formula  symmetry  system  functional  remark  result  experiment
NbTaLi$_{2}$O$_{6}$  R3, rhombohedral  neutral vacancy on the oxygen sublattice (site 2 of 2), 40-atom cell  HSE06@PBE  -  calculated widest band gap in the vicinity of the Fermi level 4.069 eV; calculated energy gap between occupied and unoccupied states 1.129 eV  -
Sn3SSe5  P3m1  I substituting for S, 1 in 4  DFT (LDA)  -  calculated widest band gap in the vicinity of the Fermi level 0.271 eV; calculated energy gap between occupied and unoccupied states 0.000 eV  undoped Sn3SSe5 (alloy, P-3m1): optical gap 1.41 eV (300 K, piezoreflectance)
Mn$_{3}$O$_{4}$  I4$_{1}$/amd, tetragonal  -  DFT-r2SCAN  not the ground state  calculated widest band gap in the vicinity of the Fermi level 0.582 eV; calculated energy gap between occupied and unoccupied states 0.582 eV  -
MnP2GeSe6  -  neutral Se-on-P antisite in a sheet, 30-atom cell  DFT-HSE06  -  calculated widest band gap in the vicinity of the Fermi level 1.134 eV; calculated energy gap between occupied and unoccupied states 0.436 eV; total spin magnetic moment of the cell 14 Bohr magnetons; highest spin moment of any atom 4.304 Bohr magnetons  -
Zn$_{3}$BeO$_{4}$  I$\bar{4}$2m, tetragonal  neutral vacancy on the zinc sublattice (site 1 of 2), 32-atom cell  HSE06@PBE  doubtful  calculated widest band gap in the vicinity of the Fermi level 1.607 eV  -
SnGe$_{2}$SiO$_{8}$  Cmm2, orthorhombic  bismuth-for-germanium substitution (site 1 of 2), 1 in 4  DFT-PBE  -  calculated widest band gap in the vicinity of the Fermi level 0.673 eV; calculated energy gap between occupied and unoccupied states 0.000 eV  -
ordered W$_{0.25}$Mo$_{0.75}$Se$_{2}$  P$\bar{6}$m2, hexagonal  neutral oxygen interstitial, 36-atom cell  GFN1-xTB (tight binding)  doubtful: the cells may differ in a second way, such as a distortion that only some of them made, so their differences needn't come from the stated change  calculated widest band gap in the vicinity of the Fermi level 0.616 eV; calculated energy gap between occupied and unoccupied states 0.616 eV  -
zincblende ZnS  -  neutral sulfur self-interstitial, 32-atom cell  HSE06@PBE  -  calculated widest band gap in the vicinity of the Fermi level 2.847 eV; calculated energy gap between occupied and unoccupied states 2.847 eV  undoped ZnS (β, F-43m): band gap 3.66 eV
Sn$_{2}$CdO$_{3}$  C2/m, monoclinic  chlorine-for-oxygen substitution (next to 1 Cd and 3 Sn), 1 in 18  PBE+D3  -  calculated widest band gap in the vicinity of the Fermi level 0.816 eV; calculated energy gap between occupied and unoccupied states 0.000 eV  -
Bi$_{3}$Te$_{2}$Se  P3m1, trigonal  -  HSE06@PBE  doubtful: the step to a band edge, which was taken from another method's bands, may not hold here  calculated widest band gap in the vicinity of the Fermi level 0.389 eV; calculated energy gap between occupied and unoccupied states 0.389 eV  -
Ti$_{2}$LaNaO$_{6}$  I$\bar{4}$2m, tetragonal  -  PBE0  -  calculated widest band gap in the vicinity of the Fermi level 4.287 eV; calculated energy gap between occupied and unoccupied states 4.287 eV  -
MgTiO3  P-1  neutral Mg interstitial, 30-atom cell  mBJ  -  calculated widest band gap in the vicinity of the Fermi level 4.322 eV; calculated energy gap between occupied and unoccupied states 0.209 eV  undoped MgTiO3 (geikielite, R-3): band gap 3.7 eV